Compound	Space group	System	Theory	Remark	Volume [Å^3/atom]	measured
TiPt$_{6}$Pd	#123	-	r²SCAN	-	15.1	-
Cu$_{2}$GaAlSeS$_{3}$	#1	-	r²SCAN	-	19.2	-
Be$_{4}$SeO$_{3}$	#215	-	r2SCAN+D4	-	9.1	-
YNbO$_{4}$	#13	-	GGA-PBEsol	-	12.0	YNbO4 (C2/c): volume = 12.36 Å³/atom (diffraction)
In$_{2}$O$_{3}$	#12	-	HSE06	-	12.2	In2O3 (R-3c): volume = 12.61 Å³/atom (diffraction)
In$_{2}$GaP$_{2}$As	#119	-	GFN1-xTB (tight binding)	-	25.2	-
CuAg$_{2}$Sn	#139	-	TM	-	16.8	-
CoNi3In4	Im-3m	-	LDA	doubtful	14.4	-
In$_{3}$NSb$_{2}$	#119	-	HSE06	-	27.1	-
In$_{3}$GaPAs$_{3}$	#38	-	r²SCAN	-	26.3	-
BaAg$_{2}$SiSe$_{4}$	#121	-	MS-B86bl	-	26.9	-
orthorhombic KNbO$_{3}$	-	-1.2% biaxial strain parallel to (001)	r²SCAN	-	12.8	unstrained KNbO3 (Amm2): volume = 12.94 Å³/atom (diffraction)
Mg$_{6}$SO$_{3}$Se$_{2}$	#1	-	LDA	-	17.1	-
In$_{3}$Al$_{3}$Sb$_{2}$As$_{4}$	#156	-	HSE06	-	27.8	-
NaAlPH	#186	-	GGA-PBEsol	-	17.2	-
Sn$_{2}$SiGe	#44	-	GFN1-xTB (tight binding)	-	27.9	-